First-principles data

We ran PBE on the Mn-Co-Pt-Ni compound MnCoPtNi in Pmmm, No. 47 (+4.5% biaxial strain in the (001) plane) and found that its magnetic moment per atom is 1.55 Bohr magnetons per atom.
When Mn3AlC in Pm-3m (at 10 GPa) is calculated with RPBE, the magnetic moment per atom is 0.78 Bohr magnetons per atom. When Mn3AlC (Pm-3m) at ambient pressure is measured, the saturation moment per atom is 0.726 μB (powder, 77 K, Faraday balance).
When manganese telluride (MnTe) in P6_3/mmc, No. 194 is calculated with TPSS (remark: not the ground state), the magnetic moment per atom is 1.95 Bohr magnetons per atom.
We ran r²SCAN on a sheet of SnGeRhVTe6 (+1.2% biaxial strain in its plane) and found that its magnetic moment per atom is 0.20 Bohr magnetons per atom.
We ran r²SCAN+rVV10 on the Sr-Be-Ti-Pb compound SrBeTiPb2 in P4/nmm, No. 129 (remark: doubtful) and found that its magnetic moment per atom is 0.39 Bohr magnetons per atom.
We ran PBEsol on Co1 Ni2 O6 Te1 in R3, No. 146 and found that its magnetic moment per atom is 0.30 Bohr magnetons per atom.
We ran revTPSS on copper manganese antimonide (CuMnSb) in I-4m2, No. 119 (-3% uniaxial strain along [100]) and found that its magnetic moment per atom is 0.00 Bohr magnetons per atom.
We ran r²SCAN on the Eu-Bi compound EuBi3 in P4/mmm, No. 123 and found that its magnetic moment per atom is 0.00 Bohr magnetons per atom.
We ran LDA (VWN) on RePt3S6Se2 in P2/m and found that its magnetic moment per atom is 0.06 Bohr magnetons per atom.
We ran r²SCAN on vanadium niobium oxide (VNbO4) in Cmmm, No. 65 and found that its magnetic moment per atom is 0.32 Bohr magnetons per atom.
We ran LDA+U on manganese cobalt fluoride (MnCoF4) in Cmmm, No. 65 (-0.8% uniaxial strain along [100]) and found that its magnetic moment per atom is 0.33 Bohr magnetons per atom.
We ran PBE on L10 NiPt and found that its magnetic moment per atom is 0.56 Bohr magnetons per atom. Experiment gives Ni0.5Pt0.5 (alloy, Fm-3m) a saturation moment per atom of 0.22 μB (average moment per atom).
When HgVF6 in P42/mcm is calculated with PBE+U, the magnetic moment per atom is 0.12 Bohr magnetons per atom.
We ran PBE on palladium cobalt platinum germanide (PdCo2PtGe2) in P-6m2, No. 187 and found that its magnetic moment per atom is 0.43 Bohr magnetons per atom.
We ran r²SCAN on CoPt in P63/mmc and found that its magnetic moment per atom is 1.16 Bohr magnetons per atom. In the lab, CoPt (tetragonal, P4/mmm) shows a saturation moment per atom of 1.18 μB.
We ran AM05 on C1 Cr1 In1 N1 in P4/mmm, No. 123 and found that its magnetic moment per atom is 0.60 Bohr magnetons per atom.
We ran PBE on the Fe-Pd compound FePd in R-3m, No. 166 and found that its magnetic moment per atom is 1.62 Bohr magnetons per atom. In experiments on FePd (alloy, Fm-3m), the saturation moment per atom is 1.685 μB (magnetic induction).
We ran PBE on the Co-Fe-Pt-Ni compound CoFePtNi in Pmmm, No. 47 and found that its magnetic moment per atom is 1.43 Bohr magnetons per atom. Experimentally, Fe0.25Co0.25Ni0.25Pt0.25 (alloy, Fm-3m) has a saturation moment per atom of 1.464 μB (magnetization isotherm at 50 K).
When zinc nickel oxide (ZnNi2O4) in Fd-3m, No. 227 (+2% biaxial strain in the (111) plane) is calculated with PBEsol, the magnetic moment per atom is 0.28 Bohr magnetons per atom.
When manganese ruthenium cobalt germanide (Mn2RuCoGe2) in P-6m2, No. 187 is calculated with LDA, the magnetic moment per atom is 0.86 Bohr magnetons per atom.
When strontium manganese cobalt oxide (Sr2MnCoO6) in P4/mmm, No. 123 is calculated with WC, the magnetic moment per atom is 0.53 Bohr magnetons per atom.
When barium iron niobium oxide (Ba2FeNbO6) in Amm2, No. 38 (-1.6% biaxial strain in the (001) plane) is calculated with PBE, the magnetic moment per atom is 0.41 Bohr magnetons per atom.
We ran AM05 on the Ir-Fe-Pt compound IrFe2Pt in P4/mmm, No. 123 and found that its magnetic moment per atom is 0.00 Bohr magnetons per atom.
We ran PBE on manganese cobalt nickel phosphide (Mn2CoNiP2) in R3m, No. 160 (at 6 GPa) and found that its magnetic moment per atom is 1.17 Bohr magnetons per atom.